[r2SCAN meta-GGA] SrLi2Cu in Cmcm: volume = 24.4 Å³ per atom
[GGA-PBEsol] Ba6Re2N6O in R-3, +1.6% biaxial strain in the (0001) plane: volume = 21.7 Å³ per atom
[PET-MAD-S 1.6 (machine-learned potential)] Ta in Im-3m: volume = 18.1 Å³ per atom; vs expt.: volume 18.06 Å³/atom (diffraction)
[PET-MAD-S 1.6 (machine-learned potential)] ZnHgPbTe3 in I4mm, under 3 GPa pressure: volume = 27.6 Å³ per atom
[r2SCAN meta-GGA] Pd6NbTa in P21/m, under 4 GPa pressure: volume = 15.0 Å³ per atom
[HSE06 hybrid DFT] Pt2BaP in I41/amd, +3% biaxial strain parallel to (110): volume = 26.6 Å³ per atom
[SevenNet-0 (machine-learned potential)] Cr2ZnC in R-3m: volume = 11.8 Å³ per atom
[MACE-MPA-0 (machine-learned potential)] Rh2RuHf3 in P4/mmm: volume = 17.4 Å³ per atom
[PET-MAD-S 1.6 (machine-learned potential)] Nb4Ir3Pt in P2/m, at 5 GPa: volume = 15.7 Å³ per atom
[GGA-PBEsol] SnAu2Mn in Fm-3m, ε_[111] = -1.5%, uniaxial: volume = 17.9 Å³ per atom
[r2SCAN+D3(BJ)] NbZr3Se8 in P-6m2: volume = 24.3 Å³ per atom
[SevenNet-0 (machine-learned potential)] MgCaAsO4F in C2/c: volume = 12.7 Å³ per atom; vs expt.: volume 12.11 Å³/atom (diffraction)